Simulation summary

[r2SCAN] ZnAs in Pbca, -0.8% uniaxial strain along [010]: volume = 19.3 A^3/atom [experimental value: unstrained ZnAs (Pbca): volume = 19.46 Å³/atom (100 K, diffraction)]
[HSE06] Co4 Pt1 in I4/m: net magnetization = 1.74 μ_B/atom
[PBEsol+SOC] MnCo5Sb in P4/mmm (remark: doubtful: the cells may be in different spin or electronic states, so their differences needn't come from the stated change): density of states within about 0.2 eV of the Fermi energy = 1.239 states/eV per atom, largest local spin magnetic moment μ_spin = 1.437 μ_B
[AM05] As1 Ga2 Sb1 in P4/nmm (remark: doubtful): density of states within about 0.2 eV of the Fermi energy = 0.330 states/eV per atom
[rigid-ion Morse (force field)] O2 Zr1 in P42/nmc, +3% shear deformation between [100] and [001] (remark: doubtful): total energy per atom referenced to zero strain = 3.438 meV per atom, tangential stress = 3.327 GPa
[r2SCAN] Cd1 Mg3 S4 in R-3m: E_form = -1.45 eV/atom
[PBEsol] Cd2 Cl7 K3 in I4/mmm: average electron effective mass = 0.43 m0
[PBEsol] In4S4TeSe in C2/m: modulus of rigidity (Hill average) = 22.57 GPa, Hill-averaged Young's modulus = 58.42 GPa, ν_H = 0.294, polycrystalline longitudinal sound velocity = 3.880 km s⁻¹, polycrystalline transverse sound velocity = 2.096 km s⁻¹, Debye temperature from elastic wave velocities = 236.1 K
[rVV10] TiZn5 in P2/m: computed electronic band gap = 0.00 eV
[vdW-DF3-opt1] Br3 Cl1 Na2 Pd1 in Amm2: volume = 26.0 A^3/atom
[HSE06] InAl5As6 in C222: volume = 23.8 A^3/atom
[r2SCAN] MgSnTe2 in R-3m: lattice parameter a = 4.363 angstrom, lattice parameter c = 42.93 angstrom, theoretical density = 5.607 g/cc, mean nearest-neighbour distance = 3.062 angstrom, smallest first-neighbour distance of tellurium = 3.003 angstrom, longest Te–X distance (X = first-shell neighbor) = 3.181 angstrom
[PET-OMAD-S+D3(BJ) (machine-learned potential)] Al4 Ga1 N5 in Immm, under biaxial strain of -2.4% in the (001) plane: volume = 8.0 A^3/atom
[r2SCAN] wurtzite CdS, uniaxial [0001] strain of +2%: lattice parameter a = 4.137 angstrom, lattice parameter c = 6.901 angstrom, theoretical density = 4.690 g/cc, mean nearest-neighbour distance = 2.549 angstrom, smallest first-neighbour distance of sulfur = 2.549 angstrom, longest S–X distance (X = first-shell neighbor) = 2.561 angstrom [experimental value: unstrained CdS (hexagonal, P63mc): density = 4.8 g/cm³; unstrained CdS (wurtzite, P63mc): a = 4.14, c = 6.71 Å (300 K)]
[HSE03] AlB2-type ScB2 in P6/mmm: computed electronic band gap = 0.00 eV [experimental value: band gap = 0 eV (a metal, no gap)]
[r2SCAN] C4 Mo1 Ta2 W1 in P3m1, in the Ta2WMoN4 lattice (remark: doubtful): phonon contribution to the basal-plane electrical resistivity at 300 K = 58.99 micro-ohm cm, ρ_c (phonon-limited, 300 K) = 175.7 micro-ohm cm, total EPC strength λ = 1.500, electron mean free path at 300 K = 1.445 nm
[LDA (VWN)] Al1 In3 in Cmmm: density of states within about 0.2 eV of the Fermi energy = 0.444 states/eV per atom
[HSE06] As1 Cu1 O4 in I-4: computed electronic band gap = 2.29 eV
[r2SCAN+D4] B1 O3 P1 Sr3 in P63/mmc: computed electronic band gap = 2.59 eV
[r2SCAN+rVV10] Co3 Ir1 Zr2 in R-3m: volume = 14.1 A^3/atom
[PBEsol+D3(BJ)-ATM] Ga2 Mg1 Te4 in P-42m: lowest ω_opt(Γ) (< 0 if imaginary) = 47.14 cm-1
[r2SCAN] VCo3Al2 in P4/mmm, on the lattice of VCo3Ga2 (remark: without LO-TO splitting): highest phonon wavenumber at q = 0 (without LO–TO splitting) = 375 cm-1
[r2SCAN] Fe7 Ga1 in I4/mmm, under biaxial strain of +3% in the (110) plane: lowest ω_opt(Γ) (< 0 if imaginary) = 145.2 cm-1
[r2SCAN] beta-NaFeO2-type MgSiN2, under biaxial strain of +1.5% in the (100) plane: total energy per atom referenced to zero strain = 5.432 meV per atom, avg. in-plane stress (+ = tension) = 5.401 GPa